Calculated properties

| Compound | Symmetry | Case | Theory | Remark | V/N [Å³ per atom] | experimental value |
|---|---|---|---|---|---|---|
| orthorhombic GaSBr | Pmn2_1 | - | r2SCAN+D3(BJ) | - | 26 | - |
| orthorhombic Ta2VIr3Rh3Zn3 | Imm2 | - | r2SCAN+D3(BJ) | - | 14 | - |
| SrTe2 | C2/c | - | PET-MAD-S 1.6 (machine-learned potential) | - | 37 | - |
| monoclinic ZrSc2Fe3Pt6 | C2/m | - | DFT-HSE06 | - | 16 | - |
| tetragonal Zr4Ta4AgAu3 | I4mm | - | EAM (force field) | doubtful: it relaxed to a cell whose proportions differ from the given one's by over 8% | 20 | - |
| cubic MgCdAl4O8 | F-43m | - | PET-MAD-S 1.6 (machine-learned potential) | - | 10 | - |
| InTe | Fm-3m | - | DFT-PBEsol | - | 29 | volume = 29.22 Å³/atom (diffraction) |
| monoclinic Ba8Zn3Cd | C2/m | - | PET-MAD-S 1.6 (machine-learned potential) | - | 44 | - |
| orthorhombic Al3NP2 | Imm2 | P = 15 GPa | vdW-DF2 | - | 15 | - |
| h-TiAl2 | - | -1% (100) biaxial strain | HSE03 | - | 15 | unstrained TiAl2 (Cmmm): volume = 16.09 Å³/atom (diffraction) |
| orthorhombic SbNbO4 | Cmc2_1 | +1.6% (001) biaxial strain | DFT-HSE06 | - | 14 | unstrained SbNbO4 (Pna21): volume = 13.47 Å³/atom (diffraction) |
| orthorhombic YPb2 | Cmcm | +0.75% (100) biaxial strain | DFT-r2SCAN | - | 29 | unstrained YPb2 (Cmcm): volume = 27.77 Å³/atom (diffraction) |
| tetragonal Mo2TiC3 | I4/mmm | - | DFT-PBEsol | - | 10 | - |
| hexagonal MgTa3B8 | P6/mmm | - | DFT-r2SCAN | - | 9 | - |
| B2 CoGa | Pm-3m | at 9 GPa | SG4 | - | 11 | CoGa (Pm-3m) at ambient pressure: volume = 11.92 Å³/atom (diffraction) |
| monoclinic CaGa2S2Te2 | C2 | - | r2SCAN+D3(BJ)-ATM | - | 29 | - |
| tetragonal CsAgPo | P4/nmm | +1% (001) biaxial strain | DFT (LDA) | - | 36 | - |
| trigonal ZrMo2SiC4 | P3m1 | -0.5% (10-10) biaxial strain | DFT-r2SCAN | - | 13 | - |
| orthorhombic ZrTi2N | Cmmm | - | DFT (LDA) | - | 14 | - |
| monoclinic Cu3In2GaO6 | C2/m | - | DFT-PBEsol | - | 13 | - |
| trigonal BaRhPO6 | P312 | - | DFT-PBEsol | - | 13 | - |
| hexagonal Ti6ZnSi | P-6m2 | - | DFT-r2SCAN | - | 16 | - |
| PtS2Cl6 | P-1 | - | HSE06+D3(BJ) | - | 25 | - |
| rhombohedral In3Ga5P2As6 | R3m | - | r2SCANh+SOC | - | 24 | - |
| tetragonal GeSiC2 | P-4m2 | P = 2.5 GPa | MACE-MPA-0+D3(BJ) (machine-learned potential) | - | 11 | - |
| AgAu3Al4 | I4mm | - | DFT-PBEsol | - | 16 | - |
| orthorhombic LiSb3O4Cl2 | Amm2 | - | DFT-PBEsol | - | 16 | - |
| orthorhombic CaAgCuSi2 | F222 | - | BEEF-vdW | - | 18 | - |
| cubic Hf2MnIr | Fm-3m | - | PET-OMat-S (machine-learned potential) | - | 17 | - |
| monoclinic Sn3GeSe4 | Pm | -1.5% axial strain in the [010] direction | rVV10 | - | 28 | - |
| triclinic Nb2TiSnS8 | P-1 | - | r2SCAN+D3(BJ) | - | 21 | - |
| rhombohedral CsYSSe | R3m | - | DFT-HSE06 | - | 31 | - |